r2SCAN+rVV10 gives In2ZrOF4 in Pnma a theoretical band-gap energy of 2.4 eV.
r2SCAN gives NaLiBe2F6 in C2/c a theoretical density of 2.75 g/cc, a ΔE vs. competing phases of -13 meV atom⁻¹ and a cohesive energy (E_coh) of 4.92 eV/atom.
r2SCAN gives Sc2Ni3Si in P6_3/mmc a volume-normalized absorption cross-section of a small spherical particle in water, averaged over λ = 700–1350 nm of 4.5 μm² per μm³ and a volume-normalized absorption cross-section of a small spherical particle in water, averaged over λ = 400–700 nm of 15.8 μm² per μm³.
rev-vdW-DF2 predicts that MgZnCl4 in I-4 has a volume per atom of 26 Å³ per atom.
r2SCAN gives Ca6PbSBr6Cl6 in R-3 (temperature: 300) a four-phonon scattering rate of heat-carrying phonons normalized to their total rate at 300 K (Boltzmann equation, r2SCAN functional) of 12 % and a mean free path above which phonons carry half of the heat at 300 K (Boltzmann transport, r²SCAN) of 14.7 nm.
r2SCAN predicts that YRu2Ge2 in I4/mmm has a smallest principal value of the phonon-limited resistivity tensor at 300 K of 13.77 μΩ cm.
r2SCAN gives Zr6CO2 in P-31m a volume per atom of 16 Å³ per atom.
r2SCAN predicts that CdSnTeO6 in P312 has an electronic part of the relative permittivity at the r²SCAN level of 3.78.
r2SCAN, for one domain at 0 K gives Li2BeH4 in I-4 an unsigned longitudinal piezoelectric modulus d in the c direction of 0.0 pC/N.
a learned potential, at 300 K with vibrations, on a structure that the potential relaxed and DFT didn't gives CuF2 in Pbca a MLIP atomic volume at 300 K with phonon contributions of 10.98 Å³ per atom. When CuF2 (P21/c) is measured, the volume is 11.57 Å³/atom (diffraction).
r2SCAN gives BaNi2Sn in P6_3/mmc a theoretical density of 6.66 g/cc, a ΔE vs. competing phases of 125 meV atom⁻¹, a cohesive energy (E_coh) of 3.95 eV/atom and a N(EF) of 0.76 per eV per atom.
HSE06 predicts that Be10P2Se7 in P4_2/nmc has a theoretical band-gap energy of 1.7 eV.
HSE06+D3 gives Cu9Ga13S24 in P-4 a total magnetic moment per atom of 0.0 μ_B/atom.
PBEsol predicts that Ra3Ba in Pm-3m has a total magnetic moment per atom of 0.0 μ_B/atom.
a learned potential gives Li2BeSi in R-3m (pair: Be Si) a lowest two-atom swap energy from a machine-learned potential of 1.25 eV and a relative energy of the lowest alternative ordering in a small cell (MLIP) of -9 meV atom⁻¹.
r2SCAN predicts that Bi4Ni3Se3 in R-3m has a ΔHf of -0.1 eV/atom.
r2SCAN+rVV10 gives Ta3O7F in Pmma a theoretical density of 7.68 g/cc, a ΔE vs. competing phases of 42 meV atom⁻¹ and a cohesive energy (E_coh) of 7.33 eV/atom.
r2SCAN predicts that MnZn2As2 in P-3m1 has a volume per atom of 19 Å³ per atom.
r2SCAN, for one domain at 0 K predicts that MgCO3 in R32 has an unsigned longitudinal piezoelectric modulus d in the c direction of 0.0 pC/N.
r2SCAN gives Li2MgAu in F-43m a 300 K resistivity of 8-nm-wide square nanowires calculated with the r²SCAN functional of 24.1 μΩ cm.
r2SCAN+rVV10 predicts that TaNbO2Cl4 in P-1 has a ΔHf of -2.1 eV/atom.
HSE06 gives anti-Ruddlesden-Popper Ca4Sb2O a total magnetic moment per atom of 0.0 μ_B/atom.
r2SCAN gives AcH3 in P63/m a theoretical density of 5.25 g/cc, a ΔE vs. competing phases of 111 meV atom⁻¹ and a cohesive energy (E_coh) of 3.20 eV/atom.
r2SCAN gives M-YNbO4 a high-frequency dielectric constant of 4.47, a frequency of the softest optical mode at the Brillouin-zone center of 131 cm^-1 and a maximum zone-center phonon frequency with LO-TO splitting of 844 cm^-1.
r2SCAN gives CaTl2Sn in P4/mmm a ΔHf of -0.3 eV/atom.
PBEsol gives Cu7Sb in P4/mmm an intrinsic resistivity at 300 K of 6 μΩ cm.
r2SCAN gives Ba3ZrSb2O9 in P3m1 a volume per atom of 15 Å³ per atom.
r2SCAN predicts that LiSc2O3 in I41/amd has a total magnetic moment per atom of 0.0 μ_B/atom.
HSE06 gives KTa(BO3)2 in R-3 a total magnetic moment per atom of 0.0 μ_B/atom.
HSE06 predicts that Zn3PoBr4 in P1 has a theoretical smallest direct band-gap energy Eg,dir of 3.16 eV.
r2SCAN predicts that tetragonal TlS in I4/mcm has a total magnetic moment per atom of 0.0 μ_B/atom.
r2SCAN+rVV10 predicts that Zr4CoP in P4/mcc (remark: the magnetic order is undecided) has a total magnetic moment per atom of 0.0 μ_B/atom.